Simulation summary

formula; symmetry; case; lab value; theory; remark; work function φ [eV]
rock-salt indium monotelluride(001) slab; -; slab thickness = 15.7 Å; -; rVV10; -; 4.72
NiAs-type vanadium phosphide(101̄0) slab; -; slab thickness = 8.1 Å; -; PBE; -; 4.76
MoReS4; Pmmn; sheet, 2 layers; -; r2SCAN; -; 4.52
Mg3Sn; -; (0001) film, about 10 Å thick, with In for the outermost Mg; -; LDA; -; 4.19
FeMn₃Te₄(101̄0) slab; No. 164; slab thickness = 7.1 Å; -; PBEsol; -; 4.54
gallium antimonide(100) slab; No. 119; slab thickness = 8.2 Å; GaSb (F-43m): work function = 4 eV (single crystal, (100) face, p-type); LDA; -; 4.75
Ca2AgSi; -; (010) film, about 8 Å thick (on the ordered crystal's own axes), with Au for the outermost Ag; -; LDA; -; 3.03
VNb₂CN₂(001) slab; No. 139; slab thickness = 20.0 Å; -; r2SCAN; -; 2.95
Cu₂LaGe₂(100) slab; No. 139; slab thickness = 6.4 Å; -; r2SCAN; -; 3.97
VSnH; P-6m2; (11-20) surface, 8.1 Å film; -; PBEsol; -; 4.16
Sn₃SSe₅; -; Bi(Se) (site 3 of 5) in a sheet, 1/15 substitution; -; r2SCAN; doubtful; 5.28
arsenopyrite-type RuSbS(001) slab; -; slab thickness = 8.6 Å; -; HSE06; -; 4.90
rhombohedral Sb; R-3m; (0001) surface, 14.7 Å film; Sb (rhombohedral, R-3m): work function = 4.55 eV; PBEsol; -; 4.25
Al₁₂Ta; -; (001) slab, roughly 8 Å in thickness, outermost Al sites occupied by In; -; HSE06; -; 3.88
VSc₂N₃(101̄0) slab; No. 164; slab thickness = 10.7 Å; -; PBE; -; 2.99
lithium vanadium oxyfluoride(100) slab; No. 12; slab thickness = 8.8 Å; -; PBE; -; 3.15
indium antimonide(010) slab; No. 59; slab thickness = 14.6 Å; InSb (zincblende, F-43m): work function = 4.8 eV (300 K); PBEsol; -; 4.30
TaZrC₂(112̄0) slab; No. 166; slab thickness = 8.0 Å; -; LDA; -; 3.56
TaSiC₂(112̄0) slab; No. 160; slab thickness = 9.6 Å; -; PBE; -; 4.00
rhombohedral graphite (C); R-3m; sheet, 5 layers; C (graphene, P63/mmc): work function = 4.39 eV (monolayer, threshold X-PEEM); rev-vdW-DF2; doubtful; 4.46
WNbO₄(100) slab; No. 119; slab thickness = 6.0 Å; -; RPBE; -; 3.90
ordered Sn₀.₅Ge₀.₅Te₁.₅Se₀.₅; -; two-dimensional (2D) nanosheet; -; PBE+SOC; doubtful; 5.13
FeSi-type AlPt(001) slab; -; slab thickness = 4.9 Å; -; PBEsol; -; 4.72
Sn₂CuAu(010) slab; No. 58; slab thickness = 7.3 Å; -; PBEsol; -; 4.27
ScAl5N6; C2/m; (010) surface, 4.4 Å film; -; vdW-DF-cx; -; 4.35
corundum-type titanium(III) oxide(0001) slab; No. 167; slab thickness = 9.3 Å; Ti2O3 (R-3c): work function = 3.9 eV (single crystal, (10-12) face, UHV cleaved); PBEsol; -; 3.19
SnGeSb2Te5; Cm; (010) surface, 9.2 Å film; -; PBE; -; 4.68
Al₂Ru(110) slab; No. 139; slab thickness = 8.8 Å; -; HSE06; -; 4.51
Al₃Ru₂; -; (001) slab, thickness t ≈ 7 Å; -; PW91; -; 3.29
AuYGe(112̄0) slab; No. 186; slab thickness = 6.7 Å; -; PBE; -; 4.18
CV2; Pbcn; (010) surface, 11.4 Å film; -; PBEsol; -; 3.62
t-tellurium(0001) slab; -; slab thickness = 21.9 Å; Te (P3121): work function = 4.73 eV (approximate, photoelectric threshold); PBEsol+D3(BJ); doubtful; 4.50